{"formula": "AlNaSi", "sg": "P4/nmm", "case": "(100) surface plane, 8.2 Å thin film", "xc": "PBEsol", "surface energy [J/m2]": 0.7}
{"formula": "Sb2SSeTe", "sg": "C2/m", "case": "sheet, 3 layers", "xc": "LDA", "electron affinity [eV]": 4.9}
{"formula": "In2Al5As5Sb2", "sg": "Cm", "case": "Sn substituting for In (site 2 of 2), 1 in 6", "xc": "r2SCAN", "remark": "doubtful", "substitution energy [eV]": 1.4}
{"formula": "AlCa6Mg5", "sg": "C2/m", "case": "neutral vacant Ca site (next to 1 Al, 6 Ca and 7 Mg), 24-atom supercell", "xc": "PBEsol", "density of states within about 0.4 eV of the Fermi level [states/eV per atom]": 0.779}
{"formula": "MgPt2SrZn", "sg": "I-4m2", "case": "neutral antisite Zn on the Pt sublattice, 25-atom supercell", "xc": "PBEsol", "density of states within about 0.4 eV of the Fermi level [states/eV per atom]": 0.384}
{"formula": "SrZrGe2O7", "sg": "C2", "case": "Cl substituting for O (site 3 of 4), 1 in 21", "xc": "HSE06", "theoretical widest gap near the Fermi level [eV]": 2.966, "theoretical gap between filled and empty levels [eV]": 1.794, "net spin moment of the cell [μB]": 1, "largest spin moment on one atom [μB]": 0.149}
{"formula": "K2O4PTl", "sg": "Imm2", "xc": "r2SCAN", "remark": "doubtful", "electron effective mass [m_e]": 1.13}
{"formula": "Ir2Rh7", "sg": "P-31m", "xc": "r²SCAN-L", "density of states within about 0.2 eV of the Fermi level [states/eV per atom]": 1.250}
{"formula": "Cs5KH4F2", "sg": "C2/m", "xc": "PBEsol", "longitudinal speed of sound in a polycrystal [km/s]": 2.604, "transverse speed of sound in a polycrystal [km/s]": 1.544, "elastic Debye temperature [K]": 168.5}
{"formula": "AlIrMgZr", "sg": "F-43m", "case": "(110) surface plane, 11.3 Å thin film", "xc": "vdW-DF3-opt1", "work function [eV]": 3.9}
{"formula": "Cd5SSe3Te2Zn", "sg": "Pm", "xc": "PBEsol", "remark": "doubtful: the gap is so narrow that the bands may be inverted", "electron effective mass [m_e]": 0.05}
{"formula": "Ge2Pd3Zr", "sg": "Pmc21", "case": "Ti at the Zr position, site fraction 1/4", "xc": "MS0", "density of states within about 0.4 eV of the Fermi level [states/eV per atom]": 0.551}
{"formula": "CaZrIr2Al", "sg": "I-4m2", "case": "(100) surface, 6.3 Å film", "xc": "LDA", "remark": "doubtful", "density of states within about 0.2 eV of the Fermi level [states/eV per atom]": 0.562}
{"formula": "AcCuTeO6", "sg": "P312", "case": "(11-20) surface, 7.8 Å film", "xc": "r²SCAN+D3(BJ)", "magnetic moment [μB/atom]": 0.1}
{"formula": "USi (uranium monosilicide)", "sg": "Pnma", "case": "(010) surface plane, 5.2 Å thin film", "xc": "PBEsol+SOC", "surface energy [J/m2]": 1.6}
{"formula": "ZrMo2O8", "sg": "C2/c", "xc": "MACE-MPA-0 (machine-learned potential)", "volume [Å³/atom]": 14, "experiment": "volume = 13.00 Å³/atom (diffraction)"}
{"formula": "AgCuF6", "sg": "R-3", "case": "(11-20) surface plane, 7.9 Å thin film", "xc": "HISS", "remark": "doubtful: it includes the strain energy of another functional's geometry", "surface energy [J/m2]": 0.7}
{"formula": "As2LaMg2", "sg": "P-3m1", "xc": "MS0", "density of states within about 0.2 eV of the Fermi level [states/eV per atom]": 0.350}
{"formula": "F5H4K", "sg": "I41/a", "xc": "HSE06", "lattice constant a [Å]": 6.370, "experiment": "a = 6.384, c = 13.227 Å (scheelite type, single crystal, single-crystal X-ray diffraction)"}
{"formula": "Hf3Pd3Zn2", "sg": "P63/mcm", "case": "In substituting for Zn, 1 in 8", "xc": "r2SCAN", "lattice constant a [Å]": 7.866, "lattice constant c [Å]": 5.213, "mean distance from the doped site to its 8 nearest neighbours [Å]": 2.763, "change in volume per atom [%]": 1.186}
{"formula": "FeCo5Ni12", "sg": "Cmmm", "case": "(010) surface, 10.5 Å film", "xc": "r2SCAN", "mean distance to the nearest neighbour [Å]": 2.424, "distance between the film's outermost nuclei [Å]": 8.679, "shortest distance between two atoms [Å]": 2.408}
{"formula": "Cd3HgS3Se", "sg": "Cm", "case": "Cu at the Hg position, site fraction 1/4", "xc": "optPBE-vdW", "theoretical widest gap near the Fermi level [eV]": 0.390, "theoretical gap between filled and empty levels [eV]": 0.000}
{"formula": "BNi6Si2", "sg": "P31m", "case": "neutral vacant Si site, vs. pure elements, 27 atoms/cell", "xc": "PBEsol", "formation energy [eV]": 3.1}
{"formula": "InGaAl2B2P6", "sg": "P1", "xc": "r2SCAN", "longitudinal speed of sound in a polycrystal [km/s]": 7.378, "transverse speed of sound in a polycrystal [km/s]": 4.358, "elastic Debye temperature [K]": 549.5}